Simulation summary

[PBE] LiAlO2 (space group P41212), +1% biaxial strain in the (001) plane, other dimensions held: hole mass (harmonic mean over directions) = 2.485 m_e
[PET-OMat-S+D3(BJ) (machine-learned potential)] W2S3Se (space group #187), ordered P-6m2 structure with 20% unlike-atom pairs: volume = 18.2 Å³/atom
[r2SCAN] CoFe (space group R-3m): net moment = 2.25 μB/atom; vs lab value: CoFe (Pm-3m): saturation moment per atom 2.4 μB (nearly complete atomic order)
[PBE] Zn3S2Se (space group C222), +1.2% uniaxial strain along [010]: lattice constant a = 3.826 Å, lattice constant b = 6.843 Å, lattice constant c = 8.833 Å, density = 4.872 g/cm³, mean distance to the nearest neighbour = 2.418 Å, shortest distance from S to its first shell of neighbours = 2.397 Å
[r2SCAN] PbO (lead monoxide), 2D sheet, biaxially strained in plane by +1%: electron affinity = 1.83 eV
[PBE] Rb2PtS2 (space group #71): volume = 27.3 Å³/atom; vs lab value: volume 26.33 Å³/atom (diffraction)
[HSE06@PBE] TlGaSeTe (space group #69): computed band gap = 0.87 eV
[r2SCAN] Hf2N (dihafnium nitride) (space group #136), under uniaxial strain of +3% in the [001] direction, other dimensions fixed: density of states within about 0.2 eV of the Fermi level = 0.424 states/eV per atom
[LDA] InGaAsBi (space group #25): energy of formation = -0.07 eV/atom
[PBE] HfZrCN (space group R3m): energy of formation = -1.38 eV/atom
[PBE] CaZnO2 (space group #187): computed band gap = 0.79 eV
[PBEsol] NaLaZr2O6 (space group #121): energy of formation = -3.27 eV/atom